Task: estimate the PET-OMAD-S (machine-learned potential) result for Ta<sub>2</sub>SiGe (space group Pmmm).
Answer: atomic volume 15.9 Å3/atom

Task: estimate the DFT (PBEsol) result for ZrWO5 (space group Pm).
Answer: atomic volume 13.6 Å3/atom

Task: estimate the DFT (PBE) result for CdSb<sub>4</sub> (space group P2<sub>1</sub>/c).
Answer: atomic volume 34.0 Å3/atom

Q: What does DFT (r2SCAN) give for Ru<sub>2</sub>BiTiO<sub>6</sub> (space group R3)?
A: The atomic volume is 11.8 Å3/atom.

Q: What does DFT (PBEsol) give for SnTiS<sub>4</sub> (space group Imma)?
A: The atomic volume is 21.1 Å3/atom.

Task: estimate the PET-OMAD-S (machine-learned potential) result for Li<sub>3</sub>NaH<sub>8</sub>N<sub>4</sub> (space group C2).
Answer: atomic volume 8.9 Å3/atom

Q: What does DFT (PBEsol) give for ZrHfSrBaO<sub>6</sub> (space group Cm)?
A: The atomic volume is 14.0 Å3/atom.

Task: estimate the DFT (PBEsol) result for CsSnF3 (space group Pm-3m).
Answer: atomic volume 20.8 Å3/atom
As measured, CsSnF3 (P21/c) has a volume of 22.72 Å³/atom (296 K, diffraction).

Task: estimate the AM05 result for CdTe.
Answer: atomic volume 34.7 Å3/atom
In the lab, CdTe (F-43m) shows a volume of 34.01 Å³/atom (diffraction).

Task: estimate the PET-OMAD-S+D3(BJ) (machine-learned potential) result for rock-salt SrS (space group Fm-3m).
Answer: atomic volume 25.6 Å3/atom
In the lab, it shows a volume of 27.14 Å³/atom (diffraction).

Q: What does DFT-LDA give for CsBiRe2O8 (space group P-3m1)?
A: The atomic volume is 19.8 Å3/atom.

Task: estimate the DFT (PBE) result for Ge<sub>3</sub>Si<sub>5</sub> (space group Cm).
Answer: atomic volume 22.8 Å3/atom

Q: What does DFT (PBEsol) give for W<sub>2</sub>CdZn<sub>5</sub>N<sub>8</sub> (space group P1)?
A: The atomic volume is 12.6 Å3/atom.

Task: estimate the PET-MAD-S 1.6 (machine-learned potential) result for Ga<sub>2</sub>In<sub>3</sub>P<sub>3</sub>As<sub>2</sub> (space group Cm).
Answer: atomic volume 24.4 Å3/atom

Q: What does DFT (PBE) give for ZrHfTi2N4 (space group C2/m)?
A: The atomic volume is 10.8 Å3/atom.

Task: estimate the rev-vdW-DF2 result for Pd<sub>2</sub>TeS<sub>3</sub> (space group Pc).
Answer: atomic volume 20.2 Å3/atom

Task: estimate the DFT (PBEsol) result for Cd<sub>4</sub>TeS<sub>3</sub> (space group Pm-3m).
Answer: atomic volume 21.6 Å3/atom

Q: What does BLYP+D3 give for alpha-PbCsI<sub>3</sub> (space group Pm-3m)?
A: The atomic volume is 50.8 Å3/atom.
Experimentally, PbCsI3 (Pnma) has a volume of 44.51 Å³/atom (295 K, diffraction).

Task: estimate the DFT (r2SCAN) result for InScGa2O6 (space group R3).
Answer: atomic volume 10.9 Å3/atom

Q: What does PBE+D3(BJ) give for MoWTe<sub>4</sub> (space group Pm)?
A: The atomic volume is 24.5 Å3/atom.

Q: What does SevenNet-l3i5+D3(BJ) (machine-learned potential) give for TiZr<sub>2</sub>HfO<sub>8</sub> (space group P-1)?
A: The atomic volume is 12.3 Å3/atom.

Q: What does DFT (PBEsol) give for MgZrRuGa (space group F-43m)?
A: The atomic volume is 16.6 Å3/atom.

Task: estimate the r²SCAN+D3(BJ) result for Ga2TeSe (space group R3m).
Answer: atomic volume 27.4 Å3/atom

Task: estimate the MACE-MPA-0 (machine-learned potential) result for Ti<sub>5</sub>HfN<sub>6</sub> (space group C2/m).
Answer: atomic volume 10.0 Å3/atom

Q: What does rigid-ion Morse (force field) give for Ti<sub>2</sub>NiMnO<sub>6</sub> (space group R3) (remark: not the ground state)?
A: The atomic volume is 10.5 Å3/atom.

Task: estimate the DFT (PBEsol) result for HfPbO<sub>3</sub> (space group Pnma).
Answer: atomic volume 13.6 Å3/atom
As measured, HfPbO3 (Pbam) has a volume of 14.12 Å³/atom (diffraction).

Task: estimate the SevenNet-0 (machine-learned potential) result for Na2MgC2O6 (space group R-3).
Answer: atomic volume 10.9 Å3/atom
In the lab, it shows a volume of 10.54 Å³/atom (diffraction).

Q: What does DFT (PBEsol) give for Au<sub>3</sub>Co (space group Pm-3m) (remark: not the ground state)?
A: The atomic volume is 15.6 Å3/atom.

Q: What does MACE-MPA-0 (machine-learned potential) give for Hf<sub>4</sub>BNO<sub>2</sub> (space group P2/m)?
A: The atomic volume is 12.3 Å3/atom.

Q: What does PET-OMat-S (machine-learned potential) give for hexagonal K<sub>3</sub>Sb?
A: The atomic volume is 44.2 Å3/atom.
In experiments on it, the volume is 42.02 Å³/atom (diffraction).

Task: estimate the AM05 result for AlSc<sub>3</sub>N<sub>4</sub> (space group Pmmm).
Answer: atomic volume 10.5 Å3/atom

Task: estimate the PET-OMAD-S (machine-learned potential) result for Sn<sub>2</sub>GeSi<sub>5</sub> (space group P1).
Answer: atomic volume 23.5 Å3/atom